Computed values

Formula	Symmetry	Case	Functional	Remark	Result	measured
C4H5N3O5	P-1	(001)-plane biaxial strain: -1.5%	HSE06+D3	-	a-axis lattice constant 6.102 angstrom; b 6.811 angstrom; unit-cell edge length c 8.429 angstrom; theoretical density 1.791 g/cc; average nearest-neighbor distance 1.137 angstrom; shortest O–neighbor distance in the first coordination shell 0.970 angstrom	C4H5N3O5 (P-1): a = 6.302, b = 6.923, c = 8.233 Å (single crystal, 170 K, single-crystal X-ray diffraction, on the paper's own axes)
AlFeMn2V2	Cmcm	fixed Nb2Mn2FeAl cell	PBEsol	doubtful	total magnetic moment per atom 0.45 Bohr magnetons per atom	-
WCr3B4	Pc	(001)-plane biaxial strain: +2.4%	vdW-DF	-	electronic DOS in a window of about ±0.4 eV centered on the Fermi energy 0.626 states/eV per atom	-
SnGeBi4Te8	C2/m	-	HSE06	-	computed E_g 0.89 eV	-
GaAlTe3	Cmc21	-	r²SCAN+D3(BJ)	-	harmonic average of the effective mass of holes over crystal directions 0.544 m0; median energy of optical excitations 4.186 eV	-
GaAlNb2	P2/c	-	PBEsol	-	V/N 16.4 A^3/atom	-
SnZrAg2Y2S8	C2/m	-	HSE06	-	Sn-site bond length averaged over the 6 nearest neighbours 2.588 angstrom	-
VCo2Si2	I4/mmm	fixed Co2ZrSi2 cell	MS1	-	electronic DOS in a window of about ±0.2 eV centered on the Fermi energy 0.539 states/eV per atom; degree of spin polarisation around E_F 27.04 %; highest spin moment of any atom 1.841 Bohr magnetons	-
BaYAgSe3	Cmcm	+1% biaxial strain in the (001) plane	PBEsol	-	V/N 26.4 A^3/atom	unstrained BaYAgSe3 (Cmcm): volume = 26.36 Å³/atom (diffraction)
9R-RuBaO3	R-3m	(0001)-plane biaxial strain: +2%	SevenNet-0 (machine-learned potential)	-	V/N 14.7 A^3/atom	unstrained RuBaO3 (R-3m): volume = 13.78 Å³/atom (diffraction)
Pd2TeSeS2	P2_1	-	HSE06	-	computed E_g 1.54 eV	-
Au2SnCl8	P-1	-	r²SCAN+D3(BJ)	-	average electron effective mass 1.02 m0	-